Computed values

Crystal  Symmetry  Functional  Remark  Result  observed
triclinic Ca5TiSn4B10O30  P-1  DFT-r2SCAN  -  rate of change of the band gap with pressure 20.5 meV/GPa; calculated volume deformation potential of the band gap aV -2.49 eV; hydrostatic bulk modulus 122 GPa  -
monoclinic Fe5O2F8  P21  r2SCAN+U  -  rate of change of the band gap with pressure -15.9 meV/GPa; calculated volume deformation potential of the band gap aV 1.89 eV; calculated volume deformation potential of the minimum direct band gap 1.80 eV; relative change in magnetic moment per unit volumetric strain, (dM/M)/(dV/V) 0.09; hydrostatic bulk modulus 119 GPa  -
CaAl2SiN4  Pmn21  DFT-r2SCAN  -  rate of change of the band gap with pressure 31.0 meV/GPa; calculated volume deformation potential of the band gap aV -5.52 eV; calculated volume deformation potential of the minimum direct band gap -5.89 eV; hydrostatic bulk modulus 178 GPa  -
orthorhombic Ce2BaO4  Pnma  r2SCAN+U  -  rate of change of the band gap with pressure -37.3 meV/GPa; calculated volume deformation potential of the band gap aV 3.48 eV; calculated volume deformation potential of the minimum direct band gap 3.37 eV; relative change in magnetic moment per unit volumetric strain, (dM/M)/(dV/V) 0.07; hydrostatic bulk modulus 93.3 GPa  -
orthorhombic Sr3GeS4  Pmm2  r2SCAN+rVV10  -  rate of change of the band gap with pressure -29.3 meV/GPa; calculated volume deformation potential of the band gap aV 1.54 eV; calculated volume deformation potential of the minimum direct band gap 1.87 eV; hydrostatic bulk modulus 52.4 GPa  -
monoclinic C5H10Ag2N4S2  P2/c  r2SCAN+rVV10  -  rate of change of the band gap with pressure 126 meV/GPa; calculated volume deformation potential of the band gap aV -1.93 eV; calculated volume deformation potential of the minimum direct band gap -0.24 eV; hydrostatic bulk modulus 15.3 GPa  -
monoclinic C14H15BrO  P21  r2SCAN+rVV10  -  rate of change of the band gap with pressure -5.7 meV/GPa; calculated volume deformation potential of the band gap aV 0.07 eV; calculated volume deformation potential of the minimum direct band gap -0.12 eV; hydrostatic bulk modulus 12.1 GPa  -
tetragonal AlGaCoO4  P41  r2SCAN+U  -  rate of change of the band gap with pressure 25.9 meV/GPa; calculated volume deformation potential of the band gap aV -5.55 eV; calculated volume deformation potential of the minimum direct band gap -5.53 eV; relative change in magnetic moment per unit volumetric strain, (dM/M)/(dV/V) 0.01; hydrostatic bulk modulus 215 GPa  -
tetragonal Ba4KSb3O  I4/mcm  r2SCAN+rVV10  -  rate of change of the band gap with pressure 21.4 meV/GPa; calculated volume deformation potential of the band gap aV -0.63 eV; calculated volume deformation potential of the minimum direct band gap 0.01 eV; hydrostatic bulk modulus 29.3 GPa  -
RbTh2(PO4)3  C2/c  DFT-r2SCAN  -  rate of change of the band gap with pressure 43.1 meV/GPa; calculated volume deformation potential of the band gap aV -4.07 eV; calculated volume deformation potential of the minimum direct band gap -4.22 eV; hydrostatic bulk modulus 94.5 GPa  -
triclinic PdCs4P2S8  P-1  r2SCAN+rVV10  -  rate of change of the band gap with pressure 10.0 meV/GPa; calculated volume deformation potential of the band gap aV -0.15 eV; calculated volume deformation potential of the minimum direct band gap 0.26 eV; hydrostatic bulk modulus 14.9 GPa  -
monoclinic NbMnO4  C2/m  r2SCAN+U  -  rate of change of the band gap with pressure -13.9 meV/GPa; calculated volume deformation potential of the band gap aV 1.97 eV; calculated volume deformation potential of the minimum direct band gap -0.09 eV; relative change in magnetic moment per unit volumetric strain, (dM/M)/(dV/V) 0.26; hydrostatic bulk modulus 141 GPa  -
Cu2CdSnSeS3  Cm  DFT-r2SCAN  -  rate of change of the band gap with pressure 37.9 meV/GPa; calculated volume deformation potential of the band gap aV -2.61 eV; calculated volume deformation potential of the minimum direct band gap -2.61 eV; hydrostatic bulk modulus 68.7 GPa  -
monoclinic MgH6S4O16  P21/c  r2SCAN+rVV10  -  rate of change of the band gap with pressure 107 meV/GPa; calculated volume deformation potential of the band gap aV -2.19 eV; calculated volume deformation potential of the minimum direct band gap -2.19 eV; hydrostatic bulk modulus 20.4 GPa  -
orthorhombic InAuLa2Te5  Cmc21  r2SCAN+rVV10  -  rate of change of the band gap with pressure 22.5 meV/GPa; calculated volume deformation potential of the band gap aV -1.09 eV; calculated volume deformation potential of the minimum direct band gap -1.11 eV; hydrostatic bulk modulus 48.7 GPa  -
tetragonal TiMg2O4  -  DFT-r2SCAN  -  rate of change of the band gap with pressure 6.4 meV/GPa; calculated volume deformation potential of the band gap aV -1.03 eV; calculated volume deformation potential of the minimum direct band gap -1.03 eV; hydrostatic bulk modulus 160 GPa  TiMg2O4 (cubic inverse spinel, Fd-3m): bulk modulus = 152 GPa (ultrasonic measurements)
CoFeSbO6  P-31c  r2SCAN+U  -  rate of change of the band gap with pressure -12.6 meV/GPa; calculated volume deformation potential of the band gap aV 2.40 eV; calculated volume deformation potential of the minimum direct band gap 2.21 eV; relative change in magnetic moment per unit volumetric strain, (dM/M)/(dV/V) 0.12; hydrostatic bulk modulus 191 GPa  -
orthorhombic W3Sc2O12  -  DFT-r2SCAN  -  rate of change of the band gap with pressure 83.8 meV/GPa; calculated volume deformation potential of the band gap aV -2.74 eV; calculated volume deformation potential of the minimum direct band gap -3.33 eV; hydrostatic bulk modulus 32.7 GPa  -
triclinic V2ZrMgO6  P1  r2SCAN+U  -  rate of change of the band gap with pressure -8.0 meV/GPa; calculated volume deformation potential of the band gap aV 1.48 eV; calculated volume deformation potential of the minimum direct band gap 1.56 eV; relative change in magnetic moment per unit volumetric strain, (dM/M)/(dV/V) 0.24; hydrostatic bulk modulus 185 GPa  -
CdAs2  P21/c  r2SCAN+rVV10  -  rate of change of the band gap with pressure 42.4 meV/GPa; calculated volume deformation potential of the band gap aV -2.11 eV; calculated volume deformation potential of the minimum direct band gap -2.11 eV; hydrostatic bulk modulus 49.7 GPa  -
InGeWO6  P42nm  r2SCAN+U  -  rate of change of the band gap with pressure 4.7 meV/GPa; calculated volume deformation potential of the band gap aV -1.09 eV; calculated volume deformation potential of the minimum direct band gap -0.90 eV; relative change in magnetic moment per unit volumetric strain, (dM/M)/(dV/V) 0.29; hydrostatic bulk modulus 235 GPa  -
perovskite MgKF3  Pm-3m  DFT-r2SCAN  -  rate of change of the band gap with pressure 101 meV/GPa; calculated volume deformation potential of the band gap aV -7.90 eV; calculated volume deformation potential of the minimum direct band gap -7.90 eV; hydrostatic bulk modulus 78.1 GPa  bulk modulus = 75.1 GPa (adiabatic)
monoclinic CoSF  P2/m  DFT-r2SCAN  -  rate of change of the band gap with pressure -7.3 meV/GPa; calculated volume deformation potential of the band gap aV 0.69 eV; calculated volume deformation potential of the minimum direct band gap 0.66 eV; relative change in magnetic moment per unit volumetric strain, (dM/M)/(dV/V) 0.19; hydrostatic bulk modulus 94.3 GPa  -
monoclinic Li6NdB3O9  P21/c  DFT-r2SCAN  4f levels left out  rate of change of the band gap with pressure 45.3 meV/GPa; calculated volume deformation potential of the band gap aV -3.56 eV; calculated volume deformation potential of the minimum direct band gap -3.56 eV; hydrostatic bulk modulus 78.6 GPa  -